Simulation summary

AgCrSe2 (R3m, No. 160), ferromagnetic (0001) planes stacked antiferromagnetically | PBEsol | total magnetic moment per atom: 0.00 Bohr magnetons per atom; vs measured: AgCrSe2 (hexagonal delafossite-type, polar R3m): saturation moment per atom = 0.7 μB (single crystal, in a saturating field, pulsed-field magnetization)
ZnSn2GeO4 (Cm, No. 8), -1.2% equibiaxial strain in (100) | HSE06@PBE | computed smallest valence-to-conduction band gap at the same k-point: 2.667 eV